Crystal & Space group & Case & Theory & Computed min. direct gap [eV] & lab value \\
\hline
HgCd3S3Te & Cm & - & HSEsol & 0.864 & - \\
SrCdZnAs2 & P3m1 & +3% biaxial strain in the (0001) plane, other dimensions held & HSE06 & 0.629 & - \\
vacancy-ordered double perovskite K2PtBr6 & Fm-3m & at 2 GPa & PBEsol & 0.812 & - \\
GaS & - & sheet, on the lattice of GaSe & PBEsol & 1.680 & - \\
zinc-blende boron arsenide & - & - & GW (G₀W₀@PBE) & 4.098 & smallest direct gap = 4.12 eV (zinc blende, 300 K, spectroscopic ellipsometry) \\
Sr$_{2}$BiNbO$_{6}$ & Pmm2, orthorhombic & - & TPSS & 2.146 & - \\
Be$_{3}$ZnO$_{4}$ & I$\bar{4}$2m, tetragonal & - & PBE0@PBE & 7.067 & - \\
CaSnHf$_{2}$O$_{6}$ & P4/mmm, tetragonal & - & HSE06@PBE & 4.050 & - \\
Al$_{3}$GaN$_{4}$ & Pm$\bar{3}$m, cubic & at p = 6 GPa & HSE06@PBE & 3.458 & Al0.75Ga0.25N (alloy, wurtzite, P63mc): band gap = 5.25 eV (film, 300 K, deep-UV photoluminescence) \\
YLuO3 & P-3m1 & - & mBJ & 6.297 & - \\
InGa$_{3}$Al$_{2}$N$_{6}$ & R3, rhombohedral & biaxially strained by +3% in the (0001) plane & HSE06@PBE & 2.773 & - \\
Hg$_{2}$Cd$_{3}$S$_{2}$Se$_{3}$ & Cm, monoclinic & at the lattice parameters of Hg$_{2}$Zn$_{3}$S$_{2}$Se$_{3}$ & r2SCAN & 0.392 & - \\